Computed values

When Ga4TeSe2S (P3m1) is calculated with MACE-MPA-0+D3(BJ) (machine-learned potential), the average volume per atom is 25.2 Å³ per atom.
When Cd3STe2 (Cm) (at 2 GPa) is calculated with PET-MAD-S 1.6+D3(BJ) (machine-learned potential), the average volume per atom is 29.9 Å³ per atom.
When CuCo3 (P-6m2, no. 187) ([1-100]–[0001] shear strain: +3.38%) is calculated with GGA-PBE, the calculated E_gap is 0.00 eV.
We ran AM05 on K2Te (Fm-3m, no. 225) ([001]–[110] shear strain: +2.25%) and found that its strain energy per atom is 0.469 meV/atom and its shear component of the stress tensor is 0.147 GPa.
We ran GGA-PBE on WO3 (P1) (-0.75% biaxial strain in the (001) plane) and found that its maximum first-shell W–neighbour separation r_max is 2.041 Å and its strain perpendicular to the (001) plane is 1.150 %.
When Hf3TaSi8 (C222) is calculated with r²SCAN, the formation energy per atom is -0.47 eV/atom.
We ran GGA-PBE on TaWN2 (P3m1, no. 156) ((0001) plane strained biaxially by +0.8%) and found that its strain perpendicular to the (0001) plane is -0.702 %.
When BPO4 (P2_1, no. 4) (pressurized to 15 GPa) is calculated with GGA-PBEsol, the average volume per atom is 9.1 Å³ per atom. In the lab, BPO4 (P3121) at ambient pressure shows a volume of 9.48 Å³/atom (diffraction).
We ran MACE-MPA-0 (machine-learned potential) on anti-Ruddlesden–Popper Ba4As2O and found that its average volume per atom is 33.7 Å³ per atom.
When CsP4F13 (I-4, no. 82) (with the lattice vectors of CsAs4F13) is calculated with GGA-PBE, the calculated E_g^dir is 4.792 eV.
We ran GGA-PBEsol on CsRbPb2I6 (P4/mmm) (at 6 GPa) and found that its average volume per atom is 39.6 Å³ per atom.
When rhombohedral Sb (R-3m, no. 166) is calculated with r²SCAN, the average volume per atom is 31.5 Å³ per atom. When Sb (R-3m) is measured, the volume is 29.96 Å³/atom (4 K, diffraction).
We ran GGA-PBEsol on GaAlPAs (Pmm2, no. 25) ((001) plane strained biaxially by +0.5%) and found that its lattice parameter along the a axis is 3.956 Å, its unit-cell edge length b is 3.957 Å, its length of lattice vector c is 16.57 Å, its crystal density is 3.890 g/cc, its nearest-neighbor distance averaged over all atoms is 2.403 Å and its d_min(P–first shell) is 2.384 Å.
We ran PBEsol+D3 on Zn2SeTe (P3m1) and found that its conduction-band effective mass is 0.10 m_0.
We ran GGA-PBE on HfSnS4 (C2/m, no. 12) (remark: doubtful) and found that its density of states within about 0.2 eV of the Fermi energy is 0.072 states/eV per atom.
We ran GGA-PBEsol on ζ-Ta4C3 and found that its formation energy per atom is -0.66 eV/atom.
We ran r²SCAN on Ga8P3NAs4 (R3m, no. 160) (remark: without LO-TO splitting) and found that its maximum zone-center phonon frequency (no LO-TO splitting) is 433 cm⁻¹.
When HfZrSi2O8 (I-4m2, no. 119) is calculated with GGA-PBE, the average volume per atom is 11.1 Å³ per atom.
We ran GGA-PBEsol on NaMoSO (R3m, no. 160) ((0001) plane strained biaxially by -1%) and found that its average volume per atom is 13.2 Å³ per atom.
When Sc5In2N7 (Immm) (-1.6% uniaxial strain along [100]) is calculated with GGA-PBEsol, the calculated E_gap is 0.74 eV.
We ran MACE-MPA-0+D3(BJ) (machine-learned potential) on SrTaSbO6 (F-43m, no. 216) and found that its formation energy per atom is -2.58 eV/atom.
We ran GGA-PBEsol on PbSnTi2O6 (P4/mmm, no. 123) and found that its crystal density is 7.181 g/cc, its nearest-neighbor distance averaged over all atoms is 2.114 Å, its lattice parameter along the a axis is 3.912 Å, its length of lattice vector c is 7.822 Å and its average Ti-site bond length (6 nearest neighbors) is 1.956 Å.
We ran GGA-PBE on MoHfP2 (P-3m1) and found that its lattice parameter along the a axis is 3.316 Å, its length of lattice vector c is 6.758 Å, its crystal density is 8.678 g/cc and its nearest-neighbor distance averaged over all atoms is 2.521 Å.
When GeSi4C5 (P3m1, no. 156) is calculated with GGA-PBEsol, the formation energy per atom is -0.14 eV/atom.
When MgYAuPb (F-43m) (+1% biaxial strain in the (001) plane) is calculated with MS2 (remark: doubtful), the strain energy per atom is 0.067 meV/atom.
We ran rigid-ion Morse (force field) on Mg2ZnO3 (P-3m1) (+2% uniaxial strain along [0001]) and found that its average volume per atom is 9.5 Å³ per atom.
We ran rigid-ion Morse (force field) on Ba2SnTiO6 (Amm2, no. 38) ((001) plane strained biaxially by +1%) (remark: doubtful) and found that its strain energy per atom is 2.697 meV/atom and its mean biaxial stress (tension positive) is 3.154 GPa.
When CrN (I4/mmm) (-2.4% biaxial strain in the (001) plane) is calculated with GGA-PBE, the average volume per atom is 8.5 Å³ per atom. In the lab, unstrained CrN (Fm-3m) shows a volume of 8.92 Å³/atom (diffraction).
We ran r²SCAN on Mg2TlAl (F-43m, no. 216) (remark: doubtful) and found that its average electron speed at the Fermi level is 9.280 10⁵ m/s.
When NaInO2 (R-3m, no. 166) is calculated with HSE06@PBE, the calculated E_g^dir is 3.341 eV. In experiments on it, the band gap is 3.9 eV (rhombohedral delafossite, powder, diffuse reflectance spectroscopy).
When AuPSSe (R3m, no. 160) (pressurized to 3 GPa) is calculated with vdW-DF-cx, the average volume per atom is 19.8 Å³ per atom.
We ran SevenNet-l3i5 (machine-learned potential) on CdNi3O4 (C2/m, no. 12) ([100]–[001] shear strain: +1.5%) and found that its strain energy per atom is 0.372 meV/atom and its shear component of the stress tensor is 0.793 GPa.